compound, symmetry, system, measured, theory, calculated band gap [eV]
epsilon-indium(II) selenide, "P-6m2, #187", "nanosheet, 1 ML", "InSe (P-6m2): optical gap = 1.9 eV (film, 2 layers, 300 K, photoluminescence)", optB86b-vdW, 1.61